{"compound": "stannite-type Cu2CdSnSe4", "method": "PBEsol", "lowest Γ-point phonon frequency excluding acoustic modes (imaginary reported as negative) [cm^-1]": 45.43, "orientation-averaged phonon thermal conductivity at 300 K [W/(m·K)]": 5.022, "phonon thermal conductivity κph in the plane normal to c at 300 K [W/(m·K)]": 5.260, "phonon thermal conductivity along the c-axis at 300 K [W/(m·K)]": 4.546, "isotropic average of the lattice thermal conductivity tensor at 300 K in the absence of isotopic disorder [W/(m·K)]": 5.077, "expt.": "thermal conductivity = 2.9 W/(m K) (polycrystal, 295 K, laser flash), thermal conductivity = 1.01 W/(m K)"}
{"compound": "Mg2SnGeN4", "space_group": "Pmn21", "system": "-0.5% uniaxial strain along [100]", "method": "r²SCAN", "largest Ge–ligand distance in the first coordination shell [Å]": 1.879, "mean lateral strain ε_lat [%]": 0.121}
{"compound": "CaSn2Se3", "space_group": "P-3m1", "method": "HSE06", "calculated VBM–CBM gap [eV]": 0.6}
{"compound": "tetragonal RbF2", "space_group": "I4/mmm, #139", "method": "vdW-DF3-opt2", "average volume per atom [A^3/atom]": 19}
{"compound": "cubic YAgZn2", "space_group": "Fm-3m, #225", "method": "r²SCAN", "crystal density [g/cc]": 7.436, "mean NN distance [Å]": 2.874, "unit cell dimension a [Å]": 6.639, "average Y-site bond length (8 nearest neighbors) [Å]": 2.875}
{"compound": "tetragonal BaAg2O2", "space_group": "I41/amd, #141", "method": "HSE06", "formation energy per atom [eV per atom]": -1.1}
{"compound": "rhombohedral Ga7P2AsSb4", "space_group": "R3m, #160", "method": "PBEsol", "lowest Γ-point phonon frequency excluding acoustic modes (imaginary reported as negative) [cm^-1]": 29.06, "orientation-averaged phonon thermal conductivity at 300 K [W/(m·K)]": 14.64, "phonon thermal conductivity κph in the plane normal to c at 300 K [W/(m·K)]": 15.81, "isotropic average of the lattice thermal conductivity tensor at 300 K in the absence of isotopic disorder [W/(m·K)]": 14.89}
{"compound": "WSnO4", "space_group": "Pnna", "system": "+2.25% biaxial strain in the (100) plane, other dimensions held", "method": "PBEsol", "E_strained − E_unstrained [meV atom⁻¹]": 8.133, "direction-averaged in-plane stress σip (positive for tension) [GPa]": 3.981}
{"compound": "monoclinic Ag2CdGeS2Te2", "space_group": "C2, #5", "method": "PBEsol", "formation energy per atom [eV per atom]": -0.2}
{"compound": "trigonal ZrVNbN3", "space_group": "P3m1, #156", "method": "r²SCAN", "average volume per atom [A^3/atom]": 10}
{"compound": "trigonal YScAlN3", "space_group": "P3m1, #156", "system": "-1.6% uniaxial strain along [1-100]", "method": "r²SCAN", "unit cell dimension a [Å]": 3.161, "lattice constant c [Å]": 7.776, "crystal density [g/cc]": 4.951, "mean NN distance [Å]": 2.184, "distance from aluminum to the closest atom in its first coordination shell [Å]": 2.098, "largest Al–ligand distance in the first coordination shell [Å]": 2.180}
{"compound": "cubic LiYPtSi", "space_group": "F-43m, #216", "method": "PBEsol", "elastic tensor component C44 [GPa]": 39.61, "νH": 0.350, "longitudinal wave velocity of the polycrystalline aggregate [km s⁻¹]": 4.550, "shear sound speed (polycrystalline) [km s⁻¹]": 2.187, "Debye temperature from elastic constants [K]": 289.0}
{"compound": "cubic NaAgLiRhH6", "space_group": "F-43m, #216", "method": "PBEsol", "shear sound speed (polycrystalline) [km s⁻¹]": 2.667, "Debye temperature from elastic constants [K]": 430.3}
{"compound": "monoclinic HfZrPtTe4S2", "space_group": "Cm, #8", "method": "r2SCAN+rVV10", "remark": "doubtful: the cell and its end members may not have kept one structure", "energy of mixing ΔE_mix (reference states: HfZrPtS6 and HfZrPtTe6, both in space group Cm) [meV atom⁻¹]": 116.4}
{"compound": "trigonal B3PAsSb", "space_group": "P3m1, #156", "method": "PBEsol", "formation energy per atom [eV per atom]": 0.1}
{"compound": "orthorhombic BiMoN3", "space_group": "Pmc21, #26", "system": "on the lattice of YMoN3", "method": "r²SCAN", "lowest Γ-point phonon frequency excluding acoustic modes (imaginary reported as negative) [cm^-1]": 40.71}
{"compound": "tetragonal KAlSiO4", "space_group": "I-4, #82", "method": "PBEsol", "static dielectric constant ε0": 6}
{"compound": "triclinic K3ZnF6", "space_group": "P-1, #2", "system": "-1.5% biaxial strain in the (001) plane", "method": "PBEsol", "remark": "doubtful: a missing or small moment may come from starting with too little spin, or none", "near-Fermi-level density of states (DOS, window half-width ≈ 0.2 eV) [states/eV per atom]": 1.007}
{"compound": "cubic MgHfPtZn", "space_group": "F-43m, #216", "system": "at 10 GPa", "method": "HSE06", "calculated VBM–CBM gap [eV]": 0.0}
{"compound": "orthorhombic Cd2SnZn2Te5", "space_group": "Imm2, #44", "method": "TASK", "electron effective mass [m_e]": 0.29}
{"compound": "rhombohedral GaCuOS", "space_group": "R-3m, #166", "method": "PBEsol", "remark": "doubtful: the cell is unstable against strain in DFT", "elastic tensor component C11 [GPa]": 110.2, "elastic tensor component C12 [GPa]": 147.0, "elastic tensor component C13 [GPa]": 94.09, "elastic tensor component C33 [GPa]": 182.3, "elastic tensor component C44 [GPa]": -13.65}
{"compound": "Bi2Te3-type In2Te3", "method": "r²SCAN", "near-Fermi-level density of states (DOS, window half-width ≈ 0.2 eV) [states/eV per atom]": 0.232}
{"compound": "monoclinic Ca2Sn3Al", "space_group": "Cm, #8", "method": "PBEsol", "lowest Γ-point phonon frequency excluding acoustic modes (imaginary reported as negative) [cm^-1]": 60.43}
{"compound": "tetragonal HfSc2Au", "space_group": "P4/mmm, #123", "method": "HSE06", "calculated VBM–CBM gap [eV]": 0.0}